When NbTi₂MoS₈ (space group P6̄m2) (uniaxially strained by +1.6% along [112̄0]) is calculated with optB88-vdW, the density of states within about 0.4 eV of the Fermi level is 0.387 states/eV per atom.
When AgLiTa2S6 (space group Cmmm) (at 6 GPa) is calculated with rev-vdW-DF2, the density of states within about 0.2 eV of the Fermi level is 0.208 states/eV per atom.
We ran PBE+D3(BJ) on 1T-SnSSe and found that its bulk modulus is 35 GPa.
When K₂Ag₂SeTe (space group P4mm) (uniaxially strained by +2.4% along [001]) is calculated with GGA-PBE, the calculated band gap is 0.5 eV.
When Co₂AlCu (space group P6̄m2) is calculated with GGA-PBE, the Drude plasma energy (along c) is 4.491 eV, the resistivity times mean free path, ρλ (mean over directions) is 12.18 10⁻¹⁶ Ω m², the resistivity times mean free path, ρλ (in the basal plane) is 11.83 10⁻¹⁶ Ω m² and the resistivity times mean free path, ρλ (along c) is 12.94 10⁻¹⁶ Ω m².
We ran LDA on Ga₂In₂AsSb₃ (space group Pm) (-2% equibiaxial strain in (100)) and found that its energy relative to the unstrained cell is 8.623 meV/atom and its mean in-plane stress, positive in tension is -2.441 GPa.
We ran GGA-PBE on Ni3Pd (space group P63/mmc) and found that its net moment is 0.6 μB per atom. In experiments on Ni0.75Pd0.25 (alloy, Fm-3m), the saturation moment per atom is 0.59 μB.
We ran EAM (force field) on Zr₃Ta₂ (space group P3m1) (remark: doubtful: it relaxed to a cell whose proportions differ from the given one's by over 8%) and found that its shear modulus (Hill average) is 26.03 GPa, its Young's modulus (Hill average) is 72.30 GPa, its elastic constant C11 is 141.3 GPa, its elastic constant C12 is 106.3 GPa, its elastic constant C13 is 73.19 GPa and its elastic constant C33 is 185.8 GPa.